First-principles data

Q: What does DFT (PBE) give for Li2O6SbTa [R-3] (remark: without LO-TO splitting)?
A: The highest zone-center phonon is 815 cm⁻¹.

Q: What does SevenNet-l3i5+D3(BJ) (machine-learned potential) give for SnPtS2Se2 [Pm] (remark: without LO-TO splitting)?
A: The highest zone-center phonon is 285 cm⁻¹.

Task: estimate the GFN1-xTB (tight binding) result for GeC [P63/mmc] (at 0.5 GPa) (remark: doubtful: it relaxed to a cell whose proportions differ from the given one's by over 8%; without LO-TO splitting).
Answer: highest zone-center phonon 813 cm⁻¹

In the lab, unstrained ZrO2 (monoclinic, P21/c) shows a highest zone-centre phonon of 753 cm⁻¹ (powder, Raman spectroscopy).
Q: What does DFT (LDA) give for zirconium(IV) oxide [Fm-3m] (with the lattice vectors of CeO2) (remark: without LO-TO splitting)?
A: The highest zone-center phonon is 427 cm⁻¹.

Q: What does DFT (r2SCAN) give for rock-salt TiN [Fm-3m] (+3% uniaxial strain along [001], other dimensions held) (remark: without LO-TO splitting)?
A: The highest zone-center phonon is 515 cm⁻¹.

Q: What does PET-OMAD-S (machine-learned potential) give for a sheet of GaN (remark: without LO-TO splitting)?
A: The highest zone-center phonon is 725 cm⁻¹.

Task: estimate the DFT (PBE) result for B2 AuZn [Pm-3m] (at 4 GPa) (remark: without LO-TO splitting).
Answer: highest zone-center phonon 144 cm⁻¹

As measured, unstrained GaAs (F-43m) has a highest zone-centre phonon of 269.1 cm⁻¹ (polycrystal, 295 K, micro-Raman).
Task: estimate the RPBE result for ZB gallium monoarsenide (uniaxially strained by +3% along [110]) (remark: without LO-TO splitting).
Answer: highest zone-center phonon 249 cm⁻¹

As measured, unstrained CuGaO2 (rhombohedral delafossite, R-3m) has a highest zone-centre phonon of 729 cm⁻¹ (Raman spectroscopy).
Task: estimate the DFT (PBEsol) result for copper(I) gallium oxide [R-3m] (with the lattice vectors of CuAlO2) (remark: without LO-TO splitting).
Answer: highest zone-center phonon 791 cm⁻¹

When unstrained InSb (zincblende, F-43m) is measured, the highest zone-centre phonon is 179.6 cm⁻¹ (300 K, polarized micro-Raman).
Q: What does PET-MAD-S 1.6 (machine-learned potential) give for zinc-blende InSb [F-43m] (-0.5% uniaxial strain along [111]) (remark: without LO-TO splitting)?
A: The highest zone-center phonon is 176 cm⁻¹.

Task: estimate the GFN1-xTB (tight binding) result for Pt3ReSSe7 [P3m1] (remark: without LO-TO splitting).
Answer: highest zone-center phonon 208 cm⁻¹

Task: estimate the MACE-MPA-0 (machine-learned potential) result for CdMg2S4Sn [P4/mmm] (remark: without LO-TO splitting).
Answer: highest zone-center phonon 299 cm⁻¹

Q: What does MACE-MPA-0 (machine-learned potential) give for GeO6SnZn2 [R3] (remark: without LO-TO splitting)?
A: The highest zone-center phonon is 665 cm⁻¹.

Q: What does SevenNet-0 (machine-learned potential) give for Ga3PAs2 [P3m1] (+1.5% biaxial strain in the (0001) plane) (remark: without LO-TO splitting)?
A: The highest zone-center phonon is 337 cm⁻¹.

Task: estimate the SevenNet-0 (machine-learned potential) result for FNbS2 [Amm2] (remark: without LO-TO splitting).
Answer: highest zone-center phonon 571 cm⁻¹

Task: estimate the PET-OMat-S (machine-learned potential) result for HgZnTe2 [P-4m2] (-4.5% uniaxial strain along [001]) (remark: without LO-TO splitting).
Answer: highest zone-center phonon 159 cm⁻¹

Q: What does DFT (PBEsol) give for Y4As2Te3 [P-6m2] (remark: without LO-TO splitting)?
A: The highest zone-center phonon is 217 cm⁻¹.

Q: What does DFT (PBE) give for palladium ditelluride [Pa-3] (at 1 gigapascals) (remark: without LO-TO splitting)?
A: The highest zone-center phonon is 148 cm⁻¹.

Task: estimate the DFT (PBEsol) result for Al2GaN4Sc [P-42m] (remark: without LO-TO splitting).
Answer: highest zone-center phonon 699 cm⁻¹

Task: estimate the MACE-MPA-0 (machine-learned potential) result for MoNi6W [P-6m2] (remark: without LO-TO splitting).
Answer: highest zone-center phonon 219 cm⁻¹

Task: estimate the DFT (r2SCAN) result for InN4Sc2Y [I-4m2] (remark: without LO-TO splitting).
Answer: highest zone-center phonon 521 cm⁻¹

Q: What does PET-OMat-S (machine-learned potential) give for MnNi2Pt3 [P2/m] (remark: without LO-TO splitting)?
A: The highest zone-center phonon is 260 cm⁻¹.

In experiments on TaS2 (2H, P63/mmc) at ambient pressure, the highest zone-centre phonon is 404 cm⁻¹ (single crystal, 300 K, Raman spectroscopy).
Q: What does rev-vdW-DF2 give for 3R-tantalum disulphide (at 0.5 gigapascals) (remark: without LO-TO splitting)?
A: The highest zone-center phonon is 395 cm⁻¹.

Q: What does DFT (PBEsol) give for BiO6Pb2Ta [Fm-3m] (remark: without LO-TO splitting)?
A: The highest zone-center phonon is 821 cm⁻¹.